Within r²SCAN, the (121) face of tetragonal platinum(II) sulfide (PtS) (space group P4_2/m, No. 84) is found to have a surface energy of 1.07 J/m².
The (001) face of tetragonal CsIn2Sb2 (space group I4/mmm, No. 139) was studied in r2SCAN+rVV10, where its surface energy equals 0.25 J/m².
Within HSE, PbHfO3 (space group Pbam) is found to have a calculated band gap of 3.82 eV. Experiment gives it a band gap of 3.4 eV (perovskite, optical measurement).
Within r²SCAN, the (113) face of tetragonal Sc3Ru4Sn (space group P4/mmm, No. 123) is found to have a surface energy of 1.99 J/m².
hexagonal scandium monotelluride (ScTe) (space group P6_3/mmc, No. 194) was studied in r2SCAN+rVV10, where its shear modulus equals 35 GPa and its Young's modulus equals 91 GPa.
rhombohedral ErCuO2 (space group R-3m, No. 166) was studied in r2SCAN+U, where its volume equals 14.8 Å³ per atom.
HgGa2Si6Se2 (space group P-3m1) was studied in HSE, where its least vertical distance from the electrons' band to the next, near its edge, in HSE06, up to 5 eV equals 0.02 eV and its limited density-of-states mass of the electrons in HSE06 equals 1.75 mₑ.
BeSi2O5 (space group P2/c) was studied in HSE, where its calculated least direct gap equals 7.69 eV.
trigonal Mg3B4H2 (space group P-3m1, No. 164) was studied in vdW-DF3-opt2, where its density equals 2.17 g/cm³, its energy above competing phases equals 79 meV/atom and its states at Fermi level equals 0.20 per eV per atom.
monoclinic C20H56Br (space group C2, No. 5) (wavelength: 633, thickness: 10) was studied in r²SCAN, where its contrast of the reflectance between polarisations at 633 nm equals 51 points.
Within perturbation theory (r2SCAN), tetragonal RaLa2ZnTe5 (space group I4/mcm, No. 140) (temperature: 900, bands: hse06, carriers: electrons, doping: 19) is found to have an electronic permittivity, as AMSET was given it of 8.8.
SrScCrO4 (space group Pnma) was studied in r²SCAN (remark: the magnetic order is undecided), where its largest atomic moment equals 2.46 μB, its magnetisation equals 0.43 T and its lead of parallel spins over the best other order equals -0.1 meV per magnetic atom.
rhombohedral CaMg3Ti4O12 (space group R3, No. 146) (temperature: 300) was studied in Boltzmann equation in the hybrid HSE06, where its mean lattice thermal conductivity in HSE06 at 300 K equals 6.4 W/(m K), its lattice thermal conductivity in its worst direction at 300 K by the Boltzmann equation in HSE06 equals 5.85 W/(m K), its ratio of the best direction's lattice thermal conductivity to the worst's at 300 K by the Boltzmann equation in HSE06 equals 1.14, its mean width of the phonons, as a share of their frequency, at 300 K by the Boltzmann equation in HSE06 equals 2.47 % and its share of the lattice thermal conductivity that is tunnelling between modes at 300 K by the Boltzmann equation in HSE06 equals 13.96 %.
Within r²SCAN, Ta2N (space group P-3m1) is found to have an energy of formation of -0.91 eV per atom. When Ta2N (hexagonal) is measured, the formation enthalpy is -272.4 kJ/mol (298 K).
orthorhombic Zr6Ta2O17 (space group Ima2, No. 46) was studied in r²SCAN, where its net moment equals 0.00 μB per atom.
orthorhombic-I zirconia was studied in r²SCAN, where its density equals 5.77 g/cm³, its energy above competing phases equals 9 meV/atom and its cohesive energy equals 7.52 eV/atom. In the lab, ZrO2 (phase not stated) shows a density of 5.9 g/cm³ (ceramic, printed as specific gravity) and a cohesive energy of 7.573 eV per atom (heats of formation).
Within r²SCAN, tetragonal Zr2FeNiSb2 (space group I-42d, No. 122) is found to have a volume of 18.8 Å³ per atom.
rhombohedral ScWC2 (space group R-3m, No. 166) was studied in isotropic Eliashberg theory in r2SCAN, where its superconducting temperature by isotropic Eliashberg theory equals 16.7 K.
Within Boltzmann equation in the hybrid HSE06, monoclinic nickel dichromate (NiCr2O7) (space group P2_1, No. 4) (temperature: 300) is found to have a mean width of the phonons, as a share of their frequency, at 300 K by the Boltzmann equation in HSE06 of 4.14 % and a share of the lattice thermal conductivity that is tunnelling between modes at 300 K by the Boltzmann equation in HSE06 of 24.59 %.
Within r²SCAN, cubic Zr7N8 (space group Fm-3m, No. 225) is found to have a calculated band gap of 0.00 eV.
Within r²SCAN, Pd2H3 (space group R-3c) is found to have a density of 8.98 g/cm³, a cohesive energy of 3.04 eV/atom and a states at Fermi level of 0.177 per eV per atom.
cubic Ca3LaO4 (space group Pm-3m, No. 221) was studied in r²SCAN, where its density equals 4.53 g/cm³, its energy above competing phases equals 102 meV/atom, its cohesive energy equals 5.77 eV/atom and its states at Fermi level equals 0.20 per eV per atom.
cubic phosphorus trifluoride (PF3) (space group P2_13, No. 198) was studied in optB86b-vdW, where its energy of formation equals -2.40 eV per atom.
hexagonal germanium diiodide (GeI2) (space group P6_3/mmc, No. 194) was studied in HSE, where its calculated band gap equals 2.15 eV. Experiment gives GeI2 (P-3m1) a band gap of 2.59 eV (optical measurement).
Within r²SCAN, rhombohedral gadolinium oxide (Gd2O3) (space group R-3c, No. 167) (temperature: 300) (remark: without scattering by spins) is found to have a lattice thermal conductivity in its best direction at 300 K by the Boltzmann equation in r2SCAN of 10.87 W/(m K), a mean lattice thermal conductivity with one isotope of each element at 300 K by the Boltzmann equation in r2SCAN of 10.37 W/(m K), a lattice thermal conductivity along a at 300 K by the Boltzmann equation in r2SCAN of 10.87 W/(m K), a lattice thermal conductivity along b at 300 K by the Boltzmann equation in r2SCAN of 10.87 W/(m K) and a lattice thermal conductivity along c at 300 K by the Boltzmann equation in r2SCAN of 9.14 W/(m K). In the lab, Gd2O3 (Ia-3) shows a thermal conductivity of 0.1 W/(cm K).
triclinic Sn(NH3)BrCl (space group P1, No. 1) was studied in rev-vdW-DF2, where its density equals 3.29 g/cm³ and its energy above competing phases equals -5 meV/atom.
monoclinic AgGaSi2As2P2 (space group C2, No. 5) was studied in r²SCAN, where its volume equals 20.8 Å³ per atom.
Within LDA, for one domain at 0 K, cubic boron nitride is found to have a size of the longitudinal piezoelectric coefficient d along c of 0.0 pC/N.
Within r²SCAN, orthorhombic Na4F (space group Cmcm, No. 63) is found to have a net moment of 0.00 μB per atom.
Within r2SCAN+rVV10, the (11-20) surface of La3BiO2Se (space group R3m) is found to have an ionization potential of 3.34 eV.
Bi2SnTe4 (space group R-3m) was studied in HSE (remark: without spin-orbit coupling), where its calculated band gap equals 0.79 eV.
tetragonal Be2SnGeP4 (space group I-42m, No. 121) was studied in r²SCAN, where its net moment equals 0.00 μB per atom.